## Sc3Ir2Zn (space group #123), (110) surface plane, 6.7 Å film
SG4 results
remark: doubtful: it includes the strain energy of another functional's geometry
surface formation energy: 1.8 J m⁻²

## Pb4SSe2Te (space group #12)
r2SCAN meta-GGA results
cell length a: 14.60 Å
lattice parameter b: 4.395 Å
unit-cell edge length c: 7.595 Å
mass per unit volume: 7.931 g/cm3
average distance from each atom to its closest neighbor: 3.072 Å
∠(a, c) of the conventional cell: 99.85 deg

## Sr4Sn2Bi5 (space group #2)
HISS results
density of states N(E) averaged over approximately E_F ± 0.4 eV: 0.383 states/eV per atom

## Fe4Co4PtNi (space group #38), (010) surface plane, 7.2 Å film
r2SCAN meta-GGA results
remark: doubtful: it includes the strain energy of another functional's geometry
surface formation energy: 2.4 J m⁻²

## Pt2S3Se, substitutional Bi impurity at the Pt site (site 3 of 3) in a sheet, 1 in 12
GFN1-xTB (tight binding) results
computed width of the largest electronic gap close to E_F: 1.089 eV
computed gap between the highest occupied and lowest unoccupied levels: 0.000 eV

## orthorhombic CuGeO3 (space group Pmma), Mg substituting for Cu, 25% Mg
rVV10 results
remark: not the ground state
total spin magnetic moment of the cell: 3 μ_B
largest local spin magnetic moment μ_spin: 0.650 μ_B

## InAl3AsSb3 (space group #8), (010) surface plane, 10.8 Å film
DFT-LDA results
remark: doubtful: it includes the strain energy of another functional's geometry
surface formation energy: 0.6 J m⁻²

## Hf4BC3 (space group #221)
r2SCAN meta-GGA results
density of states N(E) averaged over approximately E_F ± 0.4 eV: 0.247 states/eV per atom

## KNaZnO2 (space group C2/c), (110) surface, 9.7 Å film
HSE06 hybrid DFT results
computed VBM–CBM gap: 2.7 eV

## Sc2PBi (space group #166), (11-20) surface plane, 3.8 Å film
DFT (PBEsol) results
conduction band minimum below the vacuum level: 4.1 eV

## HfZr3CN3 (space group #99), (110) surface plane, 4.6 Å film
HISS results
work function φ: 2.2 eV

## Mo5Se9Te (space group #8), 2D form, 2 layers
rev-vdW-DF2 results
computed VBM–CBM gap: 1.1 eV
observed: MoSe1.8Te0.2 (alloy, P63/mmc): optical gap = 1.49 eV (1 layer, photoluminescence peak)